First-principles data

Ba2B3S6Br (R32, no. 155) / HSE06 / computed lowest direct bandgap 4.11 eV / volumetric mass density 2.77 g/cm3 / E_hull (compound itself excluded from the hull) 18 meV/atom
MoO3 (P21/c) / HSE06 / computed lowest direct bandgap 3.15 eV; vs observed: MoO3 (orthorhombic alpha-MoO3, Pnma): smallest direct gap = 3.2 eV (nanostructure, diffuse reflectance spectroscopy)